DFT results

HSE06 hybrid DFT run on ZnAsP (I2₁2₁2₁, no. 24) finished: computed smallest direct gap = 2.203 eV, hole mass (harmonic mean over directions) = 0.238 m_e, shear modulus (Hill average) = 36.46 GPa, Young's modulus (Hill average) = 89.78 GPa, Poisson's ratio (Hill average) = 0.231, longitudinal speed of sound in a polycrystal = 4.708 km/s
HSE06 hybrid DFT run on CaZrPbO5 (P-1) finished: computed smallest direct gap = 3.143 eV
mBJ run on Ba₂MgB₂O₆ (R3̄m, no. 166) finished: computed smallest direct gap = 6.410 eV
GW (G0W0 from r2SCAN) run on stannite Cu₂CdGeSe₄, -1.2% biaxial strain parallel to (001) finished: computed smallest direct gap = 0.350 eV [expt.: unstrained Cu2CdGeSe4 (I-42m): band gap = 1.14 eV (powder, external quantum efficiency edge)]
HSE06+D3(BJ) run on AlPSiS (P3m1, no. 156) finished: computed smallest direct gap = 2.797 eV
DD-RSH-CAM run on lanthanum lutetium niobium oxide (LaLuNb₂O₈) (I4̄, no. 82), constrained to the LaScNb₂O₈ lattice finished: computed smallest direct gap = 6.984 eV
optB88-vdW run on strontium aluminum oxide (SrAl₂O₄) (Pnma, no. 62), pressurized to 5 GPa finished: computed smallest direct gap = 4.524 eV [expt.: SrAl2O4 (P21) at ambient pressure: band gap = 6.5 eV]
MGGAC run on BeZn₃S₂Se₂ (Amm2, no. 38) finished: computed smallest direct gap = 3.170 eV
GW (G0W0 from r2SCAN) run on ordered W₀.₂₅Mo₀.₇₅S₀.₂₅Se₁.₇₅ (P3m1, no. 156), pressurized to 1.5 GPa finished: computed smallest direct gap = 1.383 eV
r2SCAN0 run on Cd₄Zn₃S₆Se (R3m, no. 160), pressurized to 4 GPa finished: computed smallest direct gap = 2.831 eV
TPSSh run on SrCaPCl (P3m1) finished: computed smallest direct gap = 2.773 eV
DD-r2SCANH run on Cs₂LiSbCl₆ (Fm3̄m, no. 225), constrained to the Cs₂LiYCl₆ lattice finished: computed smallest direct gap = 5.316 eV
vdW-DF-cx run on cadmium lead selenide (CdPb₂Se₃) (P3̄m1, no. 164), constrained to the MgPb₂Se₃ lattice finished: computed smallest direct gap = 0.544 eV
HSE06 hybrid DFT run on rubidium cesium thorium oxide (Rb₂Cs₂ThO₄) (C2/m, no. 12) finished: computed smallest direct gap = 3.135 eV
HSE06 hybrid DFT run on AlTlSb2 (I-42d) finished: computed smallest direct gap = 0.351 eV, hole mass (harmonic mean over directions) = 0.071 m_e, shear modulus (Hill average) = 25.73 GPa, Young's modulus (Hill average) = 64.97 GPa, elastic constant C11 = 68.77 GPa, elastic constant C12 = 33.46 GPa
r2SCAN meta-GGA run on Li3NbS3Te (R3m), -2% biaxial strain in the (0001) plane finished: computed smallest direct gap = 2.745 eV